{"compound": "Al5RuU", "space_group": "P4/mmm", "method": "GAM", "remark": "not the ground state; doubtful", "E_f [eV per atom]": -0.19}
{"compound": "MnW2Ti", "space_group": "P4/nmm", "method": "r2SCAN", "mean density of states in a window of roughly ±0.2 eV centred on EF [states/eV per atom]": 0.534}
{"compound": "TiWBa2O6", "space_group": "Fm-3m", "method": "HSE06", "E_f [eV per atom]": -2.78}
{"compound": "As2Sb2Se3Te3", "space_group": "P2/m", "method": "rVV10", "mean atomic volume [Å³/atom]": 29.5}
{"compound": "AlIn2P3", "space_group": "C2/m", "system": "+2.25% biaxial strain in the (001) plane", "method": "PBEsol", "calculated bandgap energy [eV]": 0.00}
{"compound": "C12H8AgN5O3", "space_group": "C2", "system": "at 4.5 GPa", "method": "r²SCAN+rVV10", "remark": "doubtful", "direction-averaged hole mass mh (harmonic mean) [m₀]": 3.750}
{"compound": "Rh6NbTa", "space_group": "P4/mmm", "system": "-1.5% biaxial strain in the (001) plane", "method": "r2SCAN", "calculated bandgap energy [eV]": 0.00}
{"compound": "V2Nb2Si3", "space_group": "C2/m", "method": "LDA", "remark": "doubtful: it includes the strain energy of another functional's geometry", "E_f [eV per atom]": -0.39}
{"compound": "Ga3AlBSb5", "space_group": "R3m", "method": "r2SCAN", "C33 [GPa]": 131.2, "C44 [GPa]": 33.56, "Poisson's ratio νH in the Hill approximation": 0.242, "empirically predicted hardness HV [GPa]": 5.534, "aggregate compressional wave velocity VP [km/s]": 4.510, "polycrystalline transverse sound velocity [km/s]": 2.631}
{"compound": "CdCu2SiS2Se2", "space_group": "C2", "method": "HSE06", "mean atomic volume [Å³/atom]": 21.0}
{"compound": "Hf2SSeTe2", "space_group": "Pmm2", "system": "at 2 GPa", "method": "HSE06", "calculated bandgap energy [eV]": 0.00}
{"compound": "X2 phase yttrium monosilicate", "system": "+1.5% biaxial strain in the (010) plane, other dimensions held", "method": "HSE06", "calculated bandgap energy [eV]": 6.39, "experiment": "unstrained Y2SiO5 (C2/c): optical gap = 6.69 eV (8 K)"}